DFT results

MS1 gives the (11-20) face of rhombohedral ScSnO2 (R-3m) (d_slab = 8.0 Å) (remark: doubtful: it includes the strain energy of another functional's geometry) a surface formation energy of 1.14 J/m². DFT-r2SCAN predicts that Cr(W) in monoclinic TaWV2C4 (P2/m) (on 1 of 4 sublattice sites) (remark: doubtful) has a spin polarization P close to the Fermi level of -3.09 %, a total magnetic moment per cell of 1.123 μB and a maximum spin magnetic moment on a single atom of 2.208 μB. DFT-r2SCAN gives triclinic Co3RhSb8 (P1) a volumetric mass density of 8.426 g cm⁻³, an average nearest-neighbor distance ⟨d_NN⟩ of 2.538 Å, a lattice parameter a of 6.436 Å, a b of 6.537 Å, a lattice parameter c of 6.580 Å and an avg. distance from Rh to its 6 NNs of 2.626 Å. DFT-PBEsol gives tetragonal Ti2Ga5 (P4/mbm) a volume per atom of 16.2 Å³/atom. DFT-r2SCAN gives orthorhombic BIn3Sb2As2 (Cmm2) a density of electronic states g(E) within roughly 0.4 eV on either side of the Fermi level of 0.115 states/eV per atom. PET-OMAD-S (machine-learned potential) gives the (110) face of tetragonal BaCaZn (P4/nmm) (d_slab = 10.9 Å) a surface formation energy of 0.36 J/m². AM05 predicts that rhombohedral HgIn4As4Se (R3m) has a calculated band gap E_g of 0.00 eV. MACE-MPA-0 (machine-learned potential) gives monoclinic InSc3O6 (Cm) a volume per atom of 12.7 Å³/atom. In the lab, TeVO4 (P21/c) shows a volume of 13.41 Å³/atom (diffraction). DFT-r2SCAN predicts that α-TeVO4 has a volume per atom of 12.8 Å³/atom. DFT-HSE06 predicts that orthorhombic Y3Au3Ag3In2Ga (Imm2) has a volume per atom of 20.6 Å³/atom. PBEsol+SOC predicts that the (100) face of tetragonal UBi2 (P4/nmm) (d_slab = 4.4 Å) (remark: not the ground state; doubtful: the cells may differ in a second way, such as a distortion that only some of them made, so their differences needn't come from the stated change) has a vacuum work function of 4.40 eV. SOGGA predicts that Cu(Ni) in tetragonal RhNiSi2 (P4mm) (on 1 of 8 sublattice sites) (remark: doubtful: it includes the strain energy of another functional's geometry) has an energy of substitution of 0.73 eV.